[HSE06 hybrid DFT] ordered Mg0.5Cd0.25Zn0.25O in P3m1, trigonal, (11-20) surface plane, 6.7 Å film: ionization energy = 6.4 eV
[DFT (PBEsol)] SrN6 in Fddd, (010) surface, 11.5 Å film: ionization energy = 5.7 eV
[WC] BeCu2I4 in I-42m, (101) surface, 10.5 Å film: ionization energy = 5.3 eV
[r2SCAN meta-GGA] Cs2CdAsH in P21/m, (010) surface, 4.5 Å film: ionization energy = 2.9 eV
[r2SCAN+D4] Cd4ZnTe5 in I-4, (100) surface, 10.1 Å film: ionization energy = 5.3 eV
[DFT-LDA] Ag2 Br2 Cl3 Cs3 in I4/mmm, tetragonal, (100) surface plane, 10.2 Å film: ionization energy = 5.2 eV
[r2SCAN+SOC] CsClF6 in R-3, (11-20) surface, 15.8 Å film: ionization energy = 8.1 eV
[sX-LDA] As1 Bi1 Sr3 in Pmmn, orthorhombic, (100) surface plane, 9.6 Å film: ionization energy = 4.2 eV
[HSE06 hybrid DFT] Ba1 Sb2 Zn2 in P-3m1, trigonal, (11-20) surface plane, 9.1 Å film: ionization energy = 3.8 eV
[r2SCAN meta-GGA] YbBr2 (ytterbium(II) bromide) in Pbcn, orthorhombic, (001) surface plane, 10.8 Å film: ionization energy = 3.5 eV
[DFT-LDA] BiCoO3 in Pnma, (100) surface, 10.9 Å film: ionization energy = 5.1 eV
[HSE06+D3(BJ)] ordered W0.2Mo0.8S0.8Se1.2 in Cm, monoclinic, 2D sheet, 2 layers (remark: doubtful): ionization energy = 5.9 eV
[HSE12s] BeZnTe2 in P3m1, (11-20) surface, 6.2 Å film: ionization energy = 6.1 eV
[r2SCAN meta-GGA] Cl1 Na1 O2 in C2/c, monoclinic, (100) surface plane, 11.6 Å film: ionization energy = 5.5 eV
[vdW-DF3-opt2] Al1 Cs1 H2 in Cmcm, orthorhombic, (100) surface plane, 11.9 Å film: ionization energy = 2.4 eV
[r2SCAN+rVV10] CaSnO3 in R-3, (11-20) surface, 5.5 Å film: ionization energy = 6.3 eV; vs lab value: CaSnO3 (Pnma): ionisation energy = 8.207 eV (film, 17 nm, in situ UPS)
[HSEsol+SOC] AgBi2O3F in P21/m, (010) surface, 3.5 Å film: ionization energy = 6.1 eV
[sX-LDA] BiSeBr (bismuth selenobromide), neutral Bi-on-Br antisite in a sheet, 36-atom cell (remark: doubtful): ionization energy = 6.1 eV
[r2SCAN meta-GGA] baryte (barium sulfate), (100) surface plane, 8.8 Å film: ionization energy = 6.3 eV
[HSE06 hybrid DFT] monoclinic germanium oxide in P2_1/c, monoclinic, (001) surface plane, 7.0 Å film: ionization energy = 8.9 eV
[HSE06+D3] H1 Nb1 Po2 in R3m, rhombohedral, 2D sheet, 2 layers: ionization energy = 4.5 eV
[DFT (PBEsol)] Ag1 F2 Na1 in C2/m, monoclinic, (100) surface plane, 10.9 Å film: ionization energy = 5.8 eV
[r2SCAN meta-GGA] Bi1 Cl1 F2 in Cmcm, orthorhombic, (001) surface plane, 10.8 Å film: ionization energy = 8.2 eV
[WC] Ba2 H1 I1 O1, (100)-oriented film, about 12 Å thick (on the ordered crystal's own axes), with Sr for the outermost Ba: ionization energy = 4.7 eV
[PBEsol+D3] B1 Ba1 F5 in Pmn2_1, orthorhombic, (100) surface plane, 9.9 Å film: ionization energy = 7.8 eV
[HISS] AcSbOSe2 in P4/nmm, sheet, 1 layer: ionization energy = 5.4 eV
[HSE06 hybrid DFT] SrMoO4 (strontium molybdate) in Cmcm, orthorhombic, (100) surface plane, 3.8 Å film: ionization energy = 8.3 eV
[HSE06 hybrid DFT] Au1 Ga1 Te3 in P-1, triclinic, (010) surface plane, 12.8 Å film: ionization energy = 4.9 eV
[HSE06 hybrid DFT] KMgSbCl6 in P312, (11-20) surface, 10.0 Å film: ionization energy = 7.6 eV
[HISS] MgY2GeO6 in R-3, (11-20) surface, 8.1 Å film: ionization energy = 7.9 eV
[r2SCAN+D3(BJ)] O3 V1 Zn1 in Pnma, orthorhombic, (100) surface plane, 5.1 Å film: ionization energy = 4.8 eV
[r2SCAN meta-GGA] Ba1 Ca1 Sn1, (001)-oriented film, about 10 Å thick, with Sr for the outermost Ba: ionization energy = 2.7 eV